First-principles data

| compound | symmetry | system | functional | remark | result | measured |
|---|---|---|---|---|---|---|
| Cs2Rb4CaV2O8Te | P-3m1 | - | r²SCAN | - | E_form -2.36 eV/atom | - |
| Nb6Ta6Cu13O36 | No. 12 | neutral V_O center, O-rich | r²SCAN | - | formation energy 4.30 eV | - |
| Be27PoS26 | No. 216 | - | r²SCAN | - | total magnetic moment per atom 0.00 Bohr magnetons per atom | - |
| TaV2Sn2C2 | R-3m | - | GGA-PBEsol | - | E_form -0.39 eV/atom | - |
| sodium tetrasilicate | No. 37 | - | HSE | - | computed band gap 6.58 eV | - |
| TlFeB2O6 | No. 148 | - | HSE | - | E_form -1.85 eV/atom | - |
| In2Mg24Te13Se13 | No. 146 | - | HSEsol | - | computed band gap 1.53 eV | - |
| TaAu3Mg2O6 | No. 12 | - | r²SCAN | - | shear modulus μ 50 GPa; Young's modulus E 133 GPa | - |
| Cs3B2C6 | No. 166 | - | r2SCAN+rVV10 | - | volume 32.8 A^3/atom | - |
| YMgF5 | C2/c | (010) surface | r²SCAN | - | adsorption energy of CO calculated with the r²SCAN functional -0.31 eV | - |
| Ba9As2Se6 | No. 58 | - | r²SCAN | - | E_form -2.06 eV/atom | - |
| Ta2VO6 | I41/amd | - | HSE | - | volume 12.6 A^3/atom | Ta2VO6 (P42/mnm): volume = 11.05 Å³/atom (diffraction) |
| Ti3GaTl9O12 | No. 4 | - | derived from HSE06, and from the study of doping limits (r2SCAN, against HSE06's band edges) | - | Fermi energy range ΔE_F between the two doping limits 0.16 eV | - |
| AlNbTe2Br5 | C2/m | - | r2SCAN+rVV10 | - | total magnetic moment per atom 0.00 Bohr magnetons per atom | - |
| ThW6S8 | R-3 | - | r²SCAN | - | volume 18.4 A^3/atom | - |
| Sr2In2S3 | I213 | (100) surface | r2SCAN+rVV10 | - | surface energy σ 0.66 J/m² | - |
| SrBaI4 | No. 19 | (2 1 0) facet | r2SCAN+rVV10 | - | surface energy σ 0.28 J/m² | - |
| Pb2CaSb2 | No. 166 | - | r²SCAN | - | volume 33.7 A^3/atom | - |
| Bi8Pd7 | No. 164 | (21-31) facet | r2SCAN+rVV10 | - | surface energy σ 0.89 J/m² | - |
| SnZr4C3 | No. 194 | (10-10) facet | r²SCAN | - | work function φ 3.59 eV | - |
| In3Pt5 | No. 55 | - | r²SCAN | - | theoretical density 16.21 g/cm^3; crystal binding energy relative to isolated atoms 4.95 eV/atom; N(E_F) 0.342 per eV per atom | - |
| Hf2LaBaN4 | No. 99 | - | r²SCAN | - | total magnetic moment per atom 0.00 Bohr magnetons per atom | - |
| CdTb2S4 | No. 62 | - | mBJ | 4f levels left out | computed difference between the lowest direct gap and the fundamental band gap in mBJ 0.00 eV | - |
| Co3NiSi4 | R3 | - | r²SCAN | - | shear modulus μ 119 GPa; Young's modulus E 306 GPa | - |
| tantalum trisulfide | No. 11 | no spin | r2SCAN+rVV10 | - | computed band gap 0.14 eV | TaS3 (phase not stated): optical gap = 0.16 eV (charge density wave state, full gap 2Delta, optical conductivity) |
| Ir2MgCa2 | No. 127 | - | r²SCAN | - | E_form -0.33 eV/atom | - |
| MgSr3GeTe2 | No. 129 | - | HSE | - | computed E_g^dir 0.08 eV; computed E_g (with SOC) 0.00 eV | - |
| RaSi5PN9 | No. 9 | - | r²SCAN | - | bulk modulus K 190 GPa | - |
| Ru7RhB16 | Imm2 | - | r²SCAN | - | E_form -0.28 eV/atom | - |
| Co5Ta | No. 59 | - | r²SCAN | the magnetic order is undecided | total magnetic moment per atom 1.14 Bohr magnetons per atom | - |
| tetragonal scheelite bismuth vanadate | No. 88 | Ca_Bi center | the study of a defect (r2SCAN, against HSE06's band edges) | - | energy of formation of the defect with the Fermi energy at the gap centre, in the growth limit that favours it 0.16 eV | - |
| CdCuGeO4 | No. 62 | - | HSE | - | computed E_g^dir 3.07 eV; theoretical density 5.75 g/cm^3; decomposition energy (negative if stable) 30 meV per atom | - |